Calculated properties

| compound | symmetry | case | experimental value | functional | remark | result |
|---|---|---|---|---|---|---|
| As3TeS2 | P-3m1 | - | - | HSE06+D3(BJ) | - | calculated band gap 0.7 eV |
| Hg₂SSn₂Te₃ | Pmmm | - | - | optB88-vdW | - | density of states within about 0.2 eV of the Fermi level 0.380 states/eV per atom |
| Pd₂Si₃ | P4̄c2 | - | - | optB88-vdW | - | density of states within about 0.4 eV of the Fermi level 0.396 states/eV per atom |
| HfS₆VZr | Cm | no spin | - | rVV10 | - | density of states within about 0.4 eV of the Fermi level 0.652 states/eV per atom; energy relative to the ferromagnetic start 112.0 meV per V atom |
| MgSe₂Zn | R3m | - | - | GGA-PBEsol | - | volume 24 Å³/atom |
| BaPd₂Sb₂Zr | P3̄m1 | -1.5% biaxial strain in the (0001) plane | - | DFT-LDA | - | calculated band gap 0.0 eV |
| Cu₃Ga₂Pt₃ | Pmmm | - | - | PET-OMat-S (machine-learned potential) | - | bulk modulus 171 GPa |
| AlO₂SY | P4mm | -3.6% biaxial strain in the (001) plane | - | SevenNet-l3i5 (machine-learned potential) | - | energy relative to the unstrained cell 36.98 meV/atom; mean in-plane stress, positive in tension -11.66 GPa |
| BiGdO₂S | Cm | - | - | SOGGA11 | - | calculated band gap 1.9 eV |
| C2H6Cd | P21/c | at 4 GPa | C2H6Cd (P21/c) at ambient pressure: volume = 11.16 Å³/atom (150 K, diffraction) | rVV10 | - | volume 8 Å³/atom |
| Cr₂N₅TiZr₂ | R3m | - | - | r²SCAN | - | formation energy -1.5 eV/atom |
| Au₂I₄KTl | I222 | -3.6% biaxial strain in the (010) plane, other dimensions held | - | HSE | - | calculated band gap 3.4 eV |
| Br₁₂CrCs₄Sn | R3̄m | - | - | r2SCAN+rVV10 | - | density of states within about 0.4 eV of the Fermi level 0.883 states/eV per atom; spin polarisation near the Fermi level 24.83 %; largest spin moment on one atom 2.568 μB |
| hcp Co | P63/mmc | - | volume = 11.08 Å³/atom (diffraction) | TM | - | volume 10 Å³/atom |
| 5H-BaCrO₃ | P3̄m1 | - | - | OFR2 | not the ground state; doubtful: it includes the strain energy of another functional's geometry | formation energy -2.5 eV/atom |
| Zr6CN5 | C2/m | +2% uniaxial strain along [010] | - | r²SCAN | - | longest distance from Zr to its first shell of neighbours 2.354 Å; mean transverse strain -0.479 % |